Simulation summary

HSE06 predicts that CdHgS2 in P-4m2 (at 4 GPa) has a calculated lowest direct bandgap of 1.256 eV.
r2SCAN+D3(BJ) gives GaAsSe4 in P-42c (remark: without LO-TO splitting) a top zone-centre optical mode of 317 1/cm.
AM05 predicts that Mo2Pt3Ag3 in Amm2 has a calculated electronic band gap of 0.00 eV.
r2SCAN predicts that AlGa3SnAs2Se in Cm has a ΔEf of -0.37 eV atom⁻¹.
In the lab, KYS2 (R-3m) shows a band gap of 4.01 eV (doped, band edge in photoluminescence excitation). mBJ gives KYS2 in P-3m1 (on the lattice of KBiS2) a calculated electronic band gap of 3.53 eV.
As measured, Cr (Im-3m) has a volume of 11.99 Å³/atom (diffraction). SevenNet-0 (machine-learned potential) predicts that elemental chromium (Cr) in Pm-3n has a V/N of 11.7 Å3/atom.
r2SCAN predicts that RaAu2Cl6 in Immm has a V/N of 28.6 Å3/atom.
rev-vdW-DF2 predicts that Cs2BaZn2Se3S in Cm (remark: doubtful) has a hole effective mass mh* harmonically averaged over directions of 0.713 m0.